DFT-r2SCAN gives Cu4P3Se4 in P-1 a formation enthalpy of -0.19 eV/atom.
r2SCAN+U gives triclinic nickel metavanadate a cell volume per atom of 10.9 Å3/atom. Experiment gives it a volume of 10.88 Å³/atom (diffraction).
r2SCAN+rVV10 predicts that the (10-10) surface plane of nickeline (nickel arsenide) in P63/mmc (spin polarization neglected) has a WF of 4.98 eV.
DFT-r2SCAN predicts that hexagonal Ni17Zr2 in P63/mmc has a ratio of the DOS at E_F to the average DOS on the emptier side of 1.335 and an average electronic DOS on the emptier side of E_F of 0.73 per eV per atom.
DFT-r2SCAN gives the (010) surface of Li3SbO4 in P2/c a specific surface energy of 0.99 J/m².
DFT-r2SCAN predicts that orthorhombic KNOF2 in Pnma has a K_0 of 19 GPa.
DFT-r2SCAN predicts that monoclinic Sc6Se5 in C2/m has an elastic shear modulus of 38 GPa and an elastic modulus (E) of 98 GPa.
DFT-r2SCAN gives tetragonal chalcocite (copper(I) sulfide) a formation enthalpy of -0.20 eV/atom. As measured, Cu2S (phase not stated) has a formation enthalpy of -80 kJ/mol (298 K).
r2SCAN+rVV10 gives orthorhombic NbAgRb2Se4 in Fddd an elastic shear modulus of 9 GPa and an elastic modulus (E) of 23 GPa.
DFT-r2SCAN predicts that cubic MnCu4Se4 in P-43m has a cell volume per atom of 19.8 Å3/atom.
DFT-r2SCAN predicts that orthorhombic ZnCd2Se2S in Cmc21 has a D_calc of 5.23 g/cc, an energy above the convex hull of competing phases of 24 meV/atom and a cohesive energy of 2.75 eV/atom.
DFT-r2SCAN gives monoclinic W2Tb2C3 in C2/m (remark: 4f moments left out) a net magnetization of 0.00 μ_B/atom.
DFT-r2SCAN predicts that orthorhombic NbCu2KS4 in Ama2 has a r2SCAN-calculated ε_inf of 4.96.
DFT-r2SCAN predicts that the (101) surface of Sc3MgC4 in Immm has a specific surface energy of 1.79 J/m².
DFT-r2SCAN gives cubic copper(I) tetracyanoborate in P-43m an elastic shear modulus of 7 GPa and an elastic modulus (E) of 21 GPa.
DFT-r2SCAN gives tetragonal SrGeN in P4/nmm a formation enthalpy of -0.68 eV/atom.